First-principles data

1. ZrIn2Al (I4/mmm, No. 139), at the lattice parameters of ZrIn2Ga: HSE06 hybrid DFT calculated energy band gap 0.0 eV
2. ordered In0.75Ga0.25Sb (Pmm2, No. 25): HSE06 hybrid DFT calculated energy band gap 0.3 eV
3. K2Pd2PtTe4 (C2/m, No. 12): HLE17 calculated energy band gap 0.7 eV
4. ordered Cd0.25Zn0.75S0.5Se0.5 (R3m, No. 160): evGW@r²SCAN calculated energy band gap 2.2 eV
5. hexagonal gallium monosulfide, uniaxially strained by -2.25% along [0001]: HSE06+D3(BJ) calculated energy band gap 2.2 eV; vs experiment: unstrained GaS (P63/mmc): band gap 2.5 eV
6. silver thioaluminate (P3m1, No. 156), ε_biax = +1.5% in the (11-20) plane: DD-RSH-CAM calculated energy band gap 2.9 eV; vs experiment: unstrained AgAlS2 (I-42d): band gap 3.19 eV (single crystal, 300 K, thermoreflectance)
7. Cs2ThBr2Cl3I (Fmm2, No. 42): HSE06 hybrid DFT calculated energy band gap 4.8 eV
8. HfAl5 (Cmmm, No. 65), uniaxially strained by +2% along [001]: HSE06 hybrid DFT calculated energy band gap 0.0 eV